Task: estimate the r²SCAN result for CaLa2Ni6 [P-3m1].
Answer: enthalpy of formation -0.2 eV/atom

Task: estimate the r²SCAN result for monoclinic Cr3Te4.
Answer: enthalpy of formation -0.5 eV/atom

Task: estimate the r²SCAN result for Nd2PdO4 [I4/mmm].
Answer: enthalpy of formation -2.8 eV/atom

Q: What does r²SCAN+rVV10 give for Gd7Pt2Te2 [Imm2]?
A: The enthalpy of formation is -1.1 eV/atom.

Q: What does r²SCAN+rVV10 give for Li2Mg3Si2 [R3m]?
A: The enthalpy of formation is -0.2 eV/atom.

Q: What does r²SCAN give for Zr4N5 [C2/m]?
A: The enthalpy of formation is -1.8 eV/atom.

Task: estimate the r²SCAN result for ZrTaOs [P4/nmm].
Answer: enthalpy of formation -0.4 eV/atom

Task: estimate the r²SCAN result for YFe2Ga [Pmma].
Answer: enthalpy of formation -0.3 eV/atom

Q: What does r²SCAN+rVV10 give for Y4Ge3 [I-43d]?
A: The enthalpy of formation is -1.0 eV/atom.

Q: What does r²SCAN+rVV10 give for SrBe2As2 [I4/mmm]?
A: The enthalpy of formation is -0.8 eV/atom.

Task: estimate the r²SCAN+rVV10 result for ThOs4B4 [P42/n].
Answer: enthalpy of formation -0.5 eV/atom

Task: estimate the r²SCAN result for BaBe2Si2O7 [Pmn21].
Answer: enthalpy of formation -3.2 eV/atom

Q: What does HSEsol give for CaMg7Hg8Cd16Se32 [P-42m]?
A: The enthalpy of formation is -0.8 eV/atom.

Task: estimate the r²SCAN result for PrNiGa [Pnma].
Answer: enthalpy of formation -0.6 eV/atom

Q: What does r²SCAN+rVV10 give for Dy3SnSe2 [Immm]?
A: The enthalpy of formation is -1.7 eV/atom.

Task: estimate the HSE06 result for Sr3Ga2As4 [C2/c].
Answer: enthalpy of formation -1.0 eV/atom

Q: What does r²SCAN give for chalcopyrite TlCuS2 [I-42d]?
A: The enthalpy of formation is -0.3 eV/atom.
As measured, TlCuS2 (I-42d) has a formation enthalpy of -93.59 kJ/mol (298 K, EMF with Cu4RbCl3I2 solid electrolyte).

Q: What does r²SCAN+rVV10 give for Ca4HfN4 [P-1]?
A: The enthalpy of formation is -1.4 eV/atom.

Task: estimate the r²SCAN+rVV10 result for Nb2Te2S [P21/m].
Answer: enthalpy of formation -0.7 eV/atom

Task: estimate the r²SCAN result for Ti3Nb2C4 [C2/m].
Answer: enthalpy of formation -0.9 eV/atom

Task: estimate the r²SCAN result for wurtzite cadmium telluride [P63mc].
Answer: enthalpy of formation -0.6 eV/atom
Experiment gives CdTe (F-43m) a formation enthalpy of -24 kcal/mol (300 K).

Task: estimate the r²SCAN result for Ti3Nb3N [Fd-3m].
Answer: enthalpy of formation -0.4 eV/atom

Q: What does r²SCANh give for Ag4ScIr3(SO4)8 [P-1] (no spin)?
A: The enthalpy of formation is -1.3 eV/atom.

Task: estimate the r²SCAN+rVV10 result for RbNbO(AsO4)Cl [P4/nmm].
Answer: enthalpy of formation -2.2 eV/atom